Simulation summary

Within PBE, Pb2ZrSnO6 (No. 107) is found to have a hole eff. mass (directional harmonic avg.) of 0.678 m₀. Ba2TiTaO6 (No. 123) (-1.5% (001) biaxial strain) was studied in PBE, where its mean atomic volume equals 13.3 Å³/atom. TaNb2N3 (Cm) was studied in PBE, where its DOS near EF (about ±0.2 eV) equals 0.087 states/eV per atom. Within PBEsol, Mg6S4SeTe (No. 156) is found to have an effective mass of electrons of 0.23 m₀. Y6ScInN8 (No. 12) (ε_biax = +2% in the (001) plane, all other strains zero) was studied in PBEsol, where its average nearest-neighbor distance ⟨dNN⟩ equals 2.398 Å, its distance from scandium to the closest atom in its first coordination shell equals 2.345 Å and its largest Sc–ligand distance in the first coordination shell equals 2.358 Å. Within PET-OMat-S (machine-learned potential), YScSi2O7 (No. 5) (-1.5% (001) biaxial strain) is found to have a mean atomic volume of 12.3 Å³/atom. Within PET-OMat-S (machine-learned potential), 3R-AgNiO2 (No. 166) (-2.4% uniaxial deformation along [11-20]) is found to have a mean atomic volume of 11.9 Å³/atom. As measured, unstrained AgNiO2 (R-3m) has a volume of 11.45 Å³/atom (diffraction). Within PET-OMat-S (machine-learned potential), CsCl-type ErZn (-2% uniaxial deformation along [110]) is found to have a mean atomic volume of 21.9 Å³/atom. Within PET-OMat-S (machine-learned potential), MnFeCo2Pt2Ni2 (No. 123) (ε_biax = +2.4% in the (001) plane, all other strains zero) is found to have a total energy per atom referenced to zero strain of 16.41 meV per atom and an average in-plane stress (σxx + σyy)/2 (tensile > 0) of 8.444 GPa. Within PBE, Rh is found to have a mean atomic volume of 14.0 Å³/atom. Experimentally, it has a volume of 13.75 Å³/atom (diffraction). Within LDA, HfZrSe4 (No. 115) is found to have a mean atomic volume of 22.6 Å³/atom. Within PBE, In3GaAs4 (No. 215) is found to have a G_VRH of 27.93 GPa, an aggregate Young's modulus Y (VRH) of 70.87 GPa, a c11 of 76.19 GPa, a c12 of 38.43 GPa, a c44 of 36.33 GPa and a Poisson's ratio νH in the Hill approximation of 0.269. SnPbSi2P2As2 (No. 8) was studied in PBE, where its mean atomic volume equals 20.5 Å³/atom. Within PBEsol, TaNbW2 (F-43m) (at 6 GPa) (remark: without LO-TO splitting) is found to have a highest-frequency Γ mode without LO–TO splitting of 246 cm^-1. PbZrO3 (No. 87) was studied in PBEsol (remark: doubtful: it includes the strain energy of another functional's geometry), where its heat of formation equals -2.49 eV atom⁻¹. 6H-ZnS (-4.5% (0001) biaxial strain) was studied in GLLB-SC, where its effective mass of electrons equals 0.21 m₀. As measured, unstrained ZnS (phase not stated) has an electron mass of 0.28 m_e (at Γ). ZrTiO4 (No. 119) (+1.2% uniaxial deformation along [110]) was studied in PET-OMAD-S (machine-learned potential), where its mean atomic volume equals 12.8 Å³/atom. Within rev-vdW-DF2, Ti4S5Se3 (No. 156) (ordering with P3m1 symmetry, 30% of pairs unlike) is found to have a DOS near EF (about ±0.4 eV) of 0.409 states/eV per atom. Within PET-OMat-S (machine-learned potential), SnSi3 (P3m1) (at 3 GPa) (remark: without LO-TO splitting) is found to have a highest-frequency Γ mode without LO–TO splitting of 464 cm^-1. Within PBEsol, HgMn3Te4 (No. 164) is found to have a DOS near EF (about ±0.2 eV) of 0.632 states/eV per atom, a spin polarisation near the Fermi level of -10.76 % and a maximum site-projected spin moment of 3.445 μB. A two-dimensional (2D) nanosheet of WSSe (in-plane εxx = εyy = +3%) was studied in Stillinger-Weber (force field) (remark: without LO-TO splitting), where its highest-frequency Γ mode without LO–TO splitting equals 483 cm^-1. A sheet of GeSb2Te4 was studied in HSE06 (remark: doubtful: the step to a band edge, which was taken from another method's bands, may not hold here), where its VBM depth below vacuum equals 4.96 eV. Within PBE+D3(BJ), AlB5As6 (P-6m2) (remark: doubtful) is found to have a c44 of 9.37 GPa and a Poisson's ratio νH in the Hill approximation of 0.240. Within r2SCAN, Ba2SrSn3O9 (No. 123) is found to have a heat of formation of -2.46 eV atom⁻¹.